formula & space group & case & expt. & theory & remark & volume per atom [Å3/atom] \\
\hline
Ba2SrLu4O9 & R32 & at 15 GPa & - & DFT (PBEsol) & - & 14.2 \\
RuNi3Cu4 & Cmm2 & - & - & MACE-MPA-0 (machine-learned potential) & - & 11.9 \\
TaW2Mo8 & C2/m & - & - & SevenNet-l3i5 (machine-learned potential) & - & 16.1 \\
brookite titanium dioxide & - & - & volume = 10.72 Å³/atom (diffraction) & r2SCAN meta-GGA & - & 10.8 \\
IrCu11 & P-62m & +3% biaxial strain in the (11-20) plane & - & DFT (PBEsol) & - & 12.0 \\
Ga8Se5S3 & P3m1 & - & - & PBEsol+D3(BJ) & - & 22.2 \\
niobium cobalt germanide NbCo4Ge6 & I-42m & - & - & PET-OMat-S (machine-learned potential) & - & 14.9 \\
MnRh5Au2 & I4/mmm & - & - & DFT (PBEsol) & not the ground state & 14.2 \\
Mg2Zn2SSe2Te & Amm2 & - & - & r2SCAN meta-GGA & - & 25.1 \\
BaNa2GeSSe3 & Cm & +1% biaxial strain in the (001) plane & - & DFT (PBEsol) & - & 26.2 \\
ZrTiSiGe & Pmmm & - & - & DFT (PBEsol) & - & 16.5 \\
Ag2ZnGeS2Se2 & Fmm2 & - & - & MACE-MPA-0+D3(BJ) (machine-learned potential) & - & 22.9 \\
CrSi2-type tantalum digermanide & - & - & volume = 15.79 Å³/atom (diffraction) & PET-OMat-S (machine-learned potential) & - & 16.5 \\
intermetallic CeScNi2Bi2 & P-4m2 & - & - & PET-OMat-S (machine-learned potential) & - & 22.3 \\
δ-AuSn & P63/mmc & -1% biaxial strain in the (0001) plane & unstrained AuSn (P63/mmc): volume = 22.35 Å³/atom (diffraction) & DFT (PBEsol) & - & 22.2 \\
beryllium selenide BeSe2 & Pa-3 & at 2 GPa & - & PET-MAD-S 1.6 (machine-learned potential) & - & 16.9 \\
PdS6Br2 & P-1 & -0.5% uniaxial strain along [001] & - & rev-vdW-DF2 & - & 23.4 \\
Ag2HfS2Se & C2/m & - & - & DFT (PBEsol) & - & 21.6 \\
intermetallic GdCoPb5 & P4/mmm & +1% biaxial strain in the (001) plane & - & DFT (PBEsol) & - & 25.7 \\
titanium zirconium ruthenium nitride Ti2ZrRuN4 & P-6m2 & - & - & r2SCAN-L & - & 10.6 \\
Ba3Ga4Ge2 & C2/m & -0.75% biaxial strain in the (001) plane & - & MACE-MPA-0 (machine-learned potential) & - & 27.9 \\
Cd3S2Te & Immm & - & - & DFT (PBEsol) & - & 22.2 \\
intermetallic Rh2Co3 & I4/mmm & - & - & PET-OMat-S (machine-learned potential) & - & 12.3 \\
Pb4SSe3 & Cmmm & - & - & SOGGA & - & 27.3 \\
Ti5TaSb2 & P-4m2 & -1% uniaxial strain along [001] & - & r2SCAN meta-GGA & - & 17.7 \\
intermetallic Ir2Rh4Al3Ga3 & Pmmm & +1.6% uniaxial strain along [100] & - & CHGNet 0.3.0 (machine-learned potential) & - & 13.9 \\
C28H18P6 & P-1 & - & - & rVV10 & doubtful: it relaxed to a cell whose proportions differ from the given one's by over 8% & 12.0 \\
CO2 & Pnma & - & CO2 (Pa-3): volume = 14.82 Å³/atom (150 K, diffraction) & SevenNet-0+D3(BJ) (machine-learned potential) & - & 13.8 \\
Zn2Cd2SSe2Te & Amm2 & - & - & DFT (PBEsol) & - & 25.7 \\
magnesium cadmium beryllium selenide Mg3Cd2BeSe6 & P3m1 & - & - & r2SCAN meta-GGA & - & 25.6 \\
Zn4SeSTe2 & Ama2 & - & - & HSE06 hybrid DFT & - & 25.0 \\
ZrPt6Ag & Cmmm & Cmmm order & - & EAM (force field) & - & 16.1 \\